## HfZrOsCo in F4̄3m, No. 216
r2SCAN+rVV10 results
average volume per atom: 16.7 Å^3/atom

## P4S9 in P21/c, -2% uniaxial strain along [100]
r2SCAN+D3(BJ) results
average volume per atom: 24.7 Å^3/atom
experimental value: unstrained P4S9 (P21/c): volume 25.03 Å³/atom (diffraction)

## NbV₂Se₄Te₂ in P3m1, No. 156, ferromagnetic configuration
rev-vdW-DF2 results
electronic density of states near the Fermi level (within about 0.2 eV): 0.771 states/eV per atom
spin polarization near the Fermi level: -22.33 %
maximum atom-resolved spin moment: 0.899 Bohr magnetons

## AgPd5AlGa in I4mm
GGA-PBEsol results
formation enthalpy: -0.53 eV atom⁻¹